Calculated properties

HSE run on ZnLaPO (No. 129) finished: volume = 18.2 Å³/atom
GGA-PBEsol run on Rh5NiPt4Co4 (No. 6) finished: volume = 13.1 Å³/atom
HSE06+D3 run on VCl3 (No. 162) finished: volume = 23.7 Å³/atom; vs experiment: VCl3 (R-3): volume 22.62 Å³/atom (diffraction)
r²SCAN run on Ga4AlAs5 (Imm2) finished: volume = 22.8 Å³/atom
GGA-PBEsol run on Rh3IrHf4As4 (No. 215) finished: volume = 18.2 Å³/atom
GGA-PBEsol run on ZrKF5 (No. 71) finished: volume = 20.2 Å³/atom; vs experiment: ZrKF5 (P-1): volume 13.64 Å³/atom (293 K, diffraction)
WC run on Si3CO8 (No. 5) finished: volume = 13.8 Å³/atom
GGA-PBEsol run on perovskite RhSmO3 finished: volume = 11.6 Å³/atom; vs experiment: volume 11.81 Å³/atom (294 K, diffraction)
r²SCAN run on Pd5AuPt2 (No. 139) finished: volume = 15.3 Å³/atom
PET-OMAD-S (machine-learned potential) run on Au5InSb2 (No. 11) finished: volume = 21.3 Å³/atom
GGA-PBEsol run on Sc3YGe8 (No. 21) finished: volume = 19.7 Å³/atom
PET-OMat-S (machine-learned potential) run on Co4TiLiSi2 (No. 123) finished: volume = 11.0 Å³/atom
PET-MAD-S 1.6 (machine-learned potential) run on Zn4CaSr5 (No. 123) finished: volume = 33.0 Å³/atom
GGA-PBEsol run on SrIrPdGa2 (P4/nmm) finished: volume = 19.2 Å³/atom
GGA-PBEsol run on HgZn2CdS3Se (No. 1) finished: volume = 22.8 Å³/atom
r²SCAN run on Sc4PS2 (No. 63) finished: volume = 18.8 Å³/atom
r²SCAN run on Ga6Nb12B5C (No. 162) finished: volume = 15.0 Å³/atom
SevenNet-l3i5 (machine-learned potential) run on MgHfO3 (R-3) finished: volume = 11.7 Å³/atom
GGA-PBEsol run on AgNaFr2S2 (No. 12) finished: volume = 34.1 Å³/atom
r²SCAN run on Ga4Al3MnCo8 (No. 221) finished: volume = 11.5 Å³/atom
HSE run on TlK2Br3 (No. 71) finished: volume = 37.6 Å³/atom
rev-vdW-DF2 run on GaIn3Se4 (No. 6) finished: volume = 28.5 Å³/atom
GGA-PBEsol run on AgSr4 (No. 87) finished: volume = 42.0 Å³/atom
r²SCAN+D3(BJ) run on MoNb2ZrS8 (No. 25) finished: volume = 19.9 Å³/atom
r²SCAN run on Pt12Si3Ge (No. 111) finished: volume = 14.9 Å³/atom
r²SCAN run on Al4PtCu7Ru2 (No. 38) finished: volume = 13.1 Å³/atom
r²SCAN run on CsCuSe (Cmcm) finished: volume = 36.8 Å³/atom
PET-OMAD-S (machine-learned potential) run on SnCu8Ge (No. 89) finished: volume = 13.9 Å³/atom
MACE-MPA-0 (machine-learned potential) run on Co5Al5Ga (Imm2) finished: volume = 12.4 Å³/atom
r²SCAN run on CsRbH2BrCl3 (C2) finished: volume = 29.7 Å³/atom
r²SCAN+D3(BJ) run on Al2Te2S3 (No. 12) finished: volume = 25.7 Å³/atom
rev-vdW-DF2 run on ZrHfS4 (No. 15) finished: volume = 22.2 Å³/atom